Q: What does r2SCAN+rVV10 give for Ca<sub>5</sub>S<sub>4</sub>Br<sub>2</sub> [P-3m1]?
A: The ΔH<sub>f</sub> is -2.39 eV/atom.

Task: estimate the PBEsol result for Li3B2O4F [C2/c].
Answer: net spin moment 0.00 Bohr magnetons per atom

Task: estimate the r2SCAN result for SnPdRhFe [I-4m2].
Answer: net spin moment 0.87 Bohr magnetons per atom

Q: What does r2SCAN give for V<sub>4</sub>MgO<sub>5</sub> [C2/m]?
A: The max. atomic moment is 2.09 μ_B, the magnetization is 0.00 T and the FM stabilisation energy against the most favourable competing order is -399 meV per magnetic atom.

Q: What does diffusion Monte Carlo on cohesion (with LDA's fixed nodes, against r2SCAN) give for magnesium selenate (MgSeO<sub>4</sub>) [Cmcm]?
A: The change in cohesive energy on going from DFT to diffusion QMC is -0.05 eV/atom.

Task: estimate the r2SCAN+U result for CrTcF7 [Cmmm].
Answer: atomic volume 13.1 Å^3/atom

Task: estimate the r2SCAN+rVV10 result for AgRbSe [P4/nmm].
Answer: atomic volume 27.4 Å^3/atom

Task: estimate the PBEsol+U+V result for Fe3O4 [C2/m] (element: Fe).
Answer: mean U_LR 6.48 eV, mean extended Hubbard parameter V for metal–ligand pairs (linear response) 1.01 eV and d character of the VBM (PBEsol+U+V) 34 %

Task: estimate the r2SCAN result for PtPdGe [P4/nmm].
Answer: net spin moment 0.00 Bohr magnetons per atom

Q: What does r2SCAN give for SrBaLi<sub>2</sub>N<sub>2</sub> [P-4m2]?
A: The ρ is 3.84 g/cm³ and the cohesion energy is 3.31 eV/atom.

Q: What does HSE06 give for GeH3Br [Cmc21]?
A: The calculated minimum direct energy gap is 5.42 eV.

Task: estimate the r2SCAN+U result for titanium orthosilicate (TiSiO<sub>4</sub>) [P3<sub>1</sub>21].
Answer: net spin moment 0.00 Bohr magnetons per atom

Task: estimate the r2SCAN0 result for LiAlO2 [P63mc].
Answer: calculated minimum direct energy gap 10.05 eV, ρ 3.45 g/cm³ and energy relative to competing phases 42 meV atom⁻¹
When LiAlO2 (γ, P41212) is measured, the density is 2.55 g/cm³.

Task: estimate the r2SCAN result for NiCoSi<sub>4</sub> [P4/mmm].
Answer: net spin moment 0.00 Bohr magnetons per atom

Q: What does r2SCAN give for ZrMn4Al8 [I4/mmm]?
A: The atomic volume is 14.9 Å^3/atom.

Q: What does an optimally tuned hybrid with spin-orbit coupling give for Sr2InSbO6 [P21/c]?
A: The calculated band-gap energy is 4.31 eV.
Experiment gives Sr2InSbO6 (P21/c) a band gap of 4.2 eV (powder, diffuse reflectance).

Q: What does HSE06 give for SrTl<sub>2</sub>O<sub>4</sub> [Pnma]?
A: The net spin moment is 0.00 Bohr magnetons per atom.

Q: What does r2SCAN give for K3Ag3As2 [I-43m]?
A: The net spin moment is 0.00 Bohr magnetons per atom.

Task: estimate the r2SCAN+U result for Al<sub>3</sub>Co<sub>2</sub>F<sub>15</sub> [P2].
Answer: atomic volume 12.5 Å^3/atom

Q: What does r2SCAN give for Co<sub>2</sub>Ti<sub>2</sub>Si [Immm]?
A: The calculated band-gap energy is 0.00 eV.

Task: estimate the PBE result for Be<sub>2</sub>MnTc [P4/nmm].
Answer: ρ 6.61 g/cm³, energy relative to competing phases 256 meV atom⁻¹, cohesion energy 4.61 eV/atom and DOS(E<sub>F</sub>) 0.60 per eV per atom

Task: estimate the r2SCAN result for Mn<sub>4</sub>CuLi<sub>3</sub>O<sub>12</sub> [Imm2].
Answer: max. atomic moment 2.17 μ_B, magnetization 0.51 T and abs(P(E<sub>F</sub>)) 100 %

Task: estimate the r2SCAN result for K2NaAuH5 [I4/mcm].
Answer: net spin moment 0.00 Bohr magnetons per atom

Task: estimate the r2SCAN+rVV10 result for Pd<sub>2</sub>K<sub>3</sub>RbC<sub>4</sub> [Pm].
Answer: ΔH<sub>f</sub> -0.02 eV/atom

Task: estimate the r2SCAN+U result for RuCoCa<sub>2</sub>O<sub>5</sub> [Cc].
Answer: ρ 4.67 g/cm³, energy relative to competing phases 49 meV atom⁻¹ and DOS(E<sub>F</sub>) 0.08 per eV per atom

Q: What does r2SCAN give for EuCu4P3 [No. 123]?
A: The ρ is 6.94 g/cm³, the energy relative to competing phases is -10 meV atom⁻¹, the cohesion energy is 4.00 eV/atom and the DOS(E<sub>F</sub>) is 0.30 per eV per atom.

Task: estimate the PBEsol result for Mn<sub>3</sub>La<sub>4</sub>O<sub>12</sub> [I4/m].
Answer: atomic volume 11.6 Å^3/atom

Q: What does r2SCAN give for GaSc<sub>2</sub>K<sub>3</sub>O<sub>6</sub> [C2/m]?
A: The ΔH<sub>f</sub> is -2.62 eV/atom.

Task: estimate the r2SCAN+rVV10 result for K2Na8O5 [R-3m].
Answer: modulus of elasticity in shear 13 GPa and E-modulus 32 GPa

Task: estimate the PBE result for Pt<sub>2</sub>Er<sub>3</sub>Ge<sub>3</sub> [Cmcm] (nonmagnetic calculation).
Answer: ρ 11.41 g/cm³ and DOS(E<sub>F</sub>) 0.27 per eV per atom

Task: estimate the r2SCAN+U result for NiMgO<sub>3</sub> [P6<sub>3</sub>22].
Answer: ΔH<sub>f</sub> -1.62 eV/atom

Task: estimate the PBE result for CoPrSi<sub>3</sub> [I4mm].
Answer: ρ 5.67 g/cm³, energy relative to competing phases -26 meV atom⁻¹ and DOS(E<sub>F</sub>) 0.39 per eV per atom